Simulation summary

[PBEsol] half-Heusler BiCuMg, (110) facet, d_slab = 4.5 Å (remark: doubtful): density of states within about 0.2 eV of the Fermi level = 0.167 states/eV per atom
[LDA] Bi2Te3 [No. 166], isolated sheet, thickness of 2 layers: ionization potential = 5.18 eV [measured: Bi2Te3 (R-3m): ionisation energy 5.3 eV (photoemission threshold)]
[MACE-MPA-0 (machine-learned potential)] Y4Sc2AlInN8 [Pm]: highest zone-centre vibration of the computed cell = 594.8 cm⁻¹, energy of mixing from Y2ScAlN4 and Y2ScInN4 in the R3m structure = 5.052 meV/atom
[PBEsol] NaSbTeSe [No. 10]: transverse speed of sound in a polycrystal = 1.959 km/s, elastic Debye temperature = 212.7 K
[PET-MAD-S 1.6 (machine-learned potential)] Al2RhIrRu2Ti2 [No. 107]: formation energy = -0.98 eV per atom
[HSE06@PBE] CuPt-ordered InAlP2 [R3m], (11-20) surface, 4.0 Å film: ionization potential = 6.17 eV
[PBE] Ta5Ge3 [No. 69], neutral Ta monovacancy (11-fold site), Ta-rich environment, 32 atoms per supercell: formation energy = 2.02 eV
[PBE] L10 CuAu, (110) facet, d_slab = 16.0 Å: density of states within about 0.2 eV of the Fermi level = 0.260 states/eV per atom
[r2SCAN] Al4HfTiO10 [Amm2]: lattice constant a = 9.919 Å, lattice constant b = 3.611 Å, lattice constant c = 9.432 Å
[PBEsol] Cr2Ta [No. 194], (10-10) facet, d_slab = 4.2 Å (remark: doubtful): work function = 4.42 eV
[PBEsol] orthorhombic SnTi3: lattice constant a = 5.690 Å, lattice constant b = 10.38 Å, lattice constant c = 4.688 Å, density = 6.294 g/cm³, mean distance to the nearest neighbour = 2.794 Å, shortest distance between two atoms = 2.744 Å [measured: a = 5.87, b = 10.37, c = 4.76 Å (93 K, powder X-ray diffraction, on the paper's own axes); SnTi3 (P63/mmc): density 6 g/cm³]
[r2SCAN+D3(BJ)] WSeTe [No. 160], isolated sheet, thickness of 2 layers (remark: doubtful): electron affinity = 3.26 eV